DFT results

Formula  Symmetry  System  Theory  Remark  Result  experiment
strontium nickel tungstate  No. 87  -  r²SCAN  -  maximum spin magnetic moment on a single atom 1.687 Bohr magnetons  ordered moment 1.9 μB (for Ni, give or take 0.2, at 1.5 K, by neutron diffraction, on a powder)
carbon dioxide  No. 136  at 1.5 GPa  HSE06+D3  -  theoretical lowest direct bandgap 8.975 eV  -
ordered Zr0.75Ti0.25Se2  No. 65  -  BEEF-vdW  -  V/N 26.4 Å^3/atom  -
In3Se2S  No. 156  at 3 GPa  HSE06+D3  -  theoretical band gap E_g 1.37 eV  -
CdGa4Sb4Se  Cm  -  HSE  -  ⟨d_NN⟩ (Sb site, 4-fold coordination) 2.663 Å  -
TiSn2O6  No. 149  -  RPA@r2SCAN  doubtful: a label or description may not fit the structure that was computed  energy difference ΔE with respect to the P-31m arrangement having 67% dissimilar-atom pairs -48.62 meV atom⁻¹  -
ordered Fe2Si1.5Ge1.5  No. 21  -  MS1  doubtful: it includes the strain energy of another functional's geometry  formation energy from the elements -0.12 eV atom⁻¹  -
Li2CdSiSe3Te  No. 8  -  HSE  -  V/N 25.4 Å^3/atom  -
Hf2HgC  Cmcm  -  SOGGA  -  theoretical band gap E_g 0.00 eV  -
Cu2ZnVS4  I-42m  on the lattice of Cu2ZnSnS4  r²SCAN  -  density of states within about 0.2 eV of the Fermi energy 0.353 states/eV per atom; degree of spin polarisation around E_F 96.57 %; maximum spin magnetic moment on a single atom 1.415 Bohr magnetons  -
Mn6GaGe  No. 123  +1% (100) biaxial strain  GGA-PBEsol  -  V/N 12.1 Å^3/atom  -
YBrClI  P-1  -0.5% uniaxial strain along [010]  rVV10  -  total energy per atom referenced to zero strain 0.111 meV atom⁻¹; axial stress under uniaxial loading (tensile positive) -0.244 GPa  -
AuIn2SnBi  No. 156  -  HSE  doubtful: it includes the strain energy of another functional's geometry  formation energy from the elements -0.02 eV atom⁻¹  -
CoAuInSb  Pm  Pm order with 50% unlike pairs  r²SCAN  -  theoretical band gap E_g 0.00 eV  -
copper aluminum diselenide  No. 31  -  r²SCAN  -  density ρ 4.728 g cm⁻³; nearest-neighbor distance averaged over all atoms 2.354 Å  CuAlSe2 (chalcopyrite, I-42d): density 4.7 g/cm³
AgCu3Al3  No. 160  -  SevenNet-l3i5 (machine-learned potential)  -  V/N 14.3 Å^3/atom  -